First-principles data

Within revPBE, BInN2 (P3m1) (external pressure of 4 GPa) is found to have a computed bandgap of 0.85 eV.
AlAs2Ga (P3m1) was studied in RPBE, where its wavenumber of the lowest-lying optical phonon at the Brillouin zone centre (negative if imaginary) equals 53.63 cm-1.
N3Ti2Zr (P-3m1) (biaxially strained by +3% in the (0001) plane) was studied in PET-MAD-S 1.6 (machine-learned potential), where its V/N equals 10.8 Å3/atom.
Fe (I4/mmm) (biaxially strained by -2% in the (100) plane) was studied in GGA-PBE, where its lattice constant c equals 3.607 angstrom, its mass density equals 8.923 g/cc, its average nearest-neighbor distance equals 2.370 angstrom, its minimum distance from Fe to its nearest neighbors equals 2.370 angstrom, its maximum first-shell bond length around iron equals 2.477 angstrom and its lattice strain Δd/d0 of the (100) planes equals 0.513 %. In experiments on unstrained Fe (Im-3m), the density is 7.9 g/cm³ (99.95% pure).
Ca3O6W (R-3) (external pressure of 16 GPa) was studied in GGA-PBEsol (remark: without LO-TO splitting), where its highest optical phonon frequency at Γ equals 867 cm-1. Experiment gives Ca3O6W (P21/c) at ambient pressure a highest zone-centre phonon of 810 cm⁻¹ (polycrystal, Raman).
Within GGA-PBEsol, Br2Cd3Cl2F2 (Fmmm) (+2% uniaxial strain parallel to [010]) is found to have a maximum first-shell bond length around fluorine of 2.114 angstrom and a mean strain normal to the load axis of -0.462 %.
AlVSe4 (I-4) was studied in PET-OMAD-S+D3(BJ) (machine-learned potential), where its arithmetic mean of the Voigt and Reuss shear moduli equals 14.92 GPa, its modulus of elasticity (Hill average) equals 38.58 GPa, its second-order elastic constant C11 equals 45.74 GPa, its second-order elastic constant C12 equals 18.19 GPa, its second-order elastic constant C13 equals 25.70 GPa and its second-order elastic constant C33 equals 51.66 GPa.
Within PBE+U, GdMoO6Sr2 (P2_1/c) is found to have a net spin moment of 0.80 μ_B/atom.
Within PBE+U, AsEuP9 (Cmc2_1) is found to have a V/N of 22.4 Å3/atom.
Within GGA-PBEsol, CdLi (Pm-3m) (external pressure of 1 GPa) is found to have a density of states within about 0.2 eV of the Fermi energy of 0.329 states/eV per atom and an average Fermi velocity of 11.29 10⁵ m/s.
Al2LaO6Y (R32) (biaxially strained by -1% in the (0001) plane) was studied in MACE-MPA-0 (machine-learned potential), where its V/N equals 10.7 Å3/atom.
Within LDA, B8OsRh3 (Amm2) (biaxially strained by -1.6% in the (001) plane) is found to have a density of states within about 0.4 eV of the Fermi energy of 0.417 states/eV per atom, an energy difference ΔE with respect to the unstrained lattice of 8.770 meV per atom and an average in-plane stress (σxx + σyy)/2 (tensile > 0) of -10.19 GPa.
Pb2HfTiO6 (P4mm) (+1.5% biaxial strain in the (100) plane) was studied in r²SCAN, where its average electron effective mass equals 0.57 m_e.
InGa2N3 (Cmc21) (-1.5% uniaxial strain along [100]) was studied in LDA, where its computed bandgap equals 0.93 eV.
Within GGA-PBE, C2FV3 (P-4m2) (biaxially strained by -1.2% in the (001) plane) is found to have a V/N of 10.2 Å3/atom.
KTaO3 (Pm-3m) (-1% biaxial strain in the (001) plane) was studied in SevenNet-l3i5 (machine-learned potential), where its V/N equals 12.9 Å3/atom. As measured, unstrained KTaO3 (Pm-3m) has a volume of 12.69 Å³/atom (298 K, diffraction).
Al5P3As2 (R3m) (+2% uniaxial strain along [0001]) was studied in GFN1-xTB (tight binding), where its energy difference ΔE with respect to the unstrained lattice equals 2.999 meV per atom and its applied uniaxial stress (σ > 0 for tension) equals 2.225 GPa.
Within r2SCAN+rVV10, PbTe2Zn (P3m1) is found to have a computed bandgap of 0.63 eV.
GaAlPSb (Pmm2) was studied in HSE06@PBE, where its computed bandgap equals 0.88 eV.
Fe4NbZr (F-43m) was studied in GGA-PBE, where its density of states within about 0.2 eV of the Fermi energy equals 1.155 states/eV per atom, its DOS spin polarization near EF equals -31.77 % and its maximum local spin moment equals 1.693 Bohr magnetons.
GaP (R-3m) (+2% biaxial strain in the (11-20) plane, other dimensions held) was studied in GGA-PBE, where its energy difference ΔE with respect to the unstrained lattice equals 8.565 meV per atom and its average in-plane stress (σxx + σyy)/2 (tensile > 0) equals 3.301 GPa.
Within r²SCAN, Sb2V3 (R-3m) is found to have a formation energy per atom of -0.21 eV/atom.
Within GLLB-SC, GaAlN2 (P3m1) (+1.6% biaxial strain in the (0001) plane, other dimensions held) is found to have an average electron effective mass of 0.26 m_e.
Within LDA, Pd3Sn (P-6m2) (+2.4% biaxial (0001) strain at constant perpendicular cell length) is found to have an average nearest-neighbor distance of 2.708 angstrom, a minimum distance from Pd to its nearest neighbors of 2.688 angstrom and a maximum first-shell bond length around palladium of 3.076 angstrom.
Hf2TiMoSi2 (P21/m) (-2.4% biaxial strain in the (010) plane) was studied in GGA-PBE, where its V/N equals 16.7 Å3/atom.
Within GGA-PBEsol, GeSn5 (P3m1) is found to have a density of states within about 0.2 eV of the Fermi energy of 0.097 states/eV per atom.
Within r2SCAN+D4, In3NSb2 (Immm) is found to have a V/N of 23.2 Å3/atom.
Within GGA-PBE, an atomically thin sheet of Br2Pb (remark: without LO-TO splitting) is found to have a highest optical phonon frequency at Γ of 134 cm-1.
Within GLLB-SC, NTa (I4_1md) (biaxially strained by -2% in the (001) plane) is found to have a hole effective mass (harmonic mean over directions) of 0.193 m_e.
Within MACE-MPA-0 (machine-learned potential), GeN2OSi (Cm) (+3% uniaxial strain parallel to [010]) is found to have a V/N of 13.3 Å3/atom.
MoAs (I41md) was studied in GGA-PBEsol, where its density of states within about 0.2 eV of the Fermi energy equals 0.703 states/eV per atom and its average Fermi velocity equals 3.485 10⁵ m/s.
NiAs-type CuSn (P6_3/mmc) (-1.5% uniaxial strain parallel to [0001]) was studied in GGA-PBEsol, where its V/N equals 18.2 Å3/atom. Measurements on unstrained CuSn (P63/mmc) find a volume of 19.33 Å³/atom (diffraction).